Calculated properties

Crystal, Space group, Case, Method, Remark, Theoretical electronic band gap [eV], observed
Ag2ClBr(110), I-42d, slab thickness = 6.4 Å, DFT-PBEsol, -, 1.95, -
Pb2SnSe3(100), Cmmm, slab thickness = 9.1 Å, HISS, -, 0.91, "Pb2SnSe3 (alloy, Fm-3m): band gap = 0.1 eV (film, doped, 2 K, infrared Landau-level magneto-spectroscopy)"
La3Ti2N6, I4/mmm, -, HISS, -, 0.00, -
CaIrGaAl(11-20), R3m, slab thickness = 17.1 Å, hybrid DFT (HSE06), -, 0.00, -
MgLaRhGe2(100), I-4m2, slab thickness = 8.3 Å, HSEsol, -, 0.00, -
SrRuSn3(100), I4mm, slab thickness = 9.6 Å, r2SCAN+SOC, -, 0.00, -
CsZnAs(010), C2/m, slab thickness = 4.2 Å, DFT (r2SCAN), -, 0.52, -
Ta2Al3, -, "(100) film, thickness ≈ 9 Å, Cu substituted for the outermost Al", hybrid DFT (HSE06), -, 0.00, -
Au3Cu2, I4/mmm, -, r2SCAN+D3(BJ)+SOC, -, 0.00, -
LiSnS2(10-10), R-3m, slab thickness = 4.3 Å, r2SCAN+D3(BJ)-ATM, doubtful: a label or description may not fit the structure that was computed, 1.28, -
La8As5S3, R-3m, -, WC, -, 0.00, -
Zr5CdPb3, P63/mcm, -, hybrid DFT (HSE06), -, 0.00, -
MnNi4Ge(100), C2/m, slab thickness = 3.7 Å, HSEsol, -, 0.00, -
NaCNS(110), Pnma, slab thickness = 9.6 Å, HSE12s, -, 4.29, -
Mn3Co2(001), C2/m, slab thickness = 11.6 Å, DFT-PBEsol, doubtful, 0.00, -
Hf4AuGaN2(11-20), P-6m2, slab thickness = 4.8 Å, hybrid DFT (HSE06), -, 0.00, -